First-principles data

MnCuPO5 [P-1] | MACE-MPA-0 (machine-learned potential) (remark: without LO-TO splitting) | highest-frequency Γ mode without LO–TO splitting: 968 1/cm
Cs5AuCl4 [C2/m] | HSE06 | formation energy from the elements: -1.71 eV atom⁻¹
Zn4La4SiGe3 [C2] | PBEsol | formation energy from the elements: -0.67 eV atom⁻¹
In2Zr6N [P4/mmm], +0.5% uniaxial strain along [110] | r2SCAN | cell parameter a: 4.501 Å | c lattice constant: 8.969 Å | mass per unit volume: 7.230 g/cm3 | nearest-neighbor distance averaged over all atoms: 2.663 Å | smallest first-neighbour distance of zirconium: 2.250 Å | longest Zr–neighbour distance in the first coordination sphere: 3.192 Å
Nb2S3Te, 2D sheet, -0.8% uniaxial strain along a shortest lattice vector | mBEEF (remark: doubtful) | E_vac − E_F: 6.12 eV
Sc2MnNi2 [Immm] | r2SCAN (remark: not the ground state) | atomic volume: 16.2 Å3/atom
Fe2CaC2 [I4/mmm], at 2 GPa | PBEsol | N(E) within ~0.2 eV of E_F: 0.554 states/eV per atom
Ca2N2Cl [C2/c] | BLYP (remark: doubtful: it includes the strain energy of another functional's geometry) | formation energy from the elements: -1.51 eV atom⁻¹
Ir2Si [I4/mmm], on the lattice of Pt2Si | r2SCAN | bulk elastic modulus: 221 GPa
α-MoNiO4, +2.4% biaxial strain in the (100) plane | r2SCAN | largest atomic spin magnetic moment: 1.669 Bohr magnetons | E_strained − E_unstrained: 9.456 meV/atom | average in-plane normal stress (+ tensile, − compressive): 5.082 GPa [measured: unstrained MoNiO4 (C2/m): ordered moment 1.45 μB (for Ni, 1.5 K, neutron powder diffraction)]
Hf2K2O5 [C2/m] | TPSS | formation energy from the elements: -2.85 eV atom⁻¹
La5InSe4 [I4/m] | TM (remark: doubtful: it includes the strain energy of another functional's geometry) | formation energy from the elements: -1.72 eV atom⁻¹
Mg2In3 [R-3m] | SevenNet-0 (machine-learned potential) | atomic volume: 24.9 Å3/atom
Ni3CuAl2 [P3m1] | r2SCAN | cell parameter a: 2.635 Å | c lattice constant: 11.78 Å | mass per unit volume: 6.879 g/cm3 | nearest-neighbor distance averaged over all atoms: 2.451 Å
SnY4S7 [P-3m1] | r2SCAN+rVV10 | atomic volume: 25.2 Å3/atom
CaAu5Pb2 [Immm] | PBEsol | Debye temperature derived from elastic moduli: 126.4 K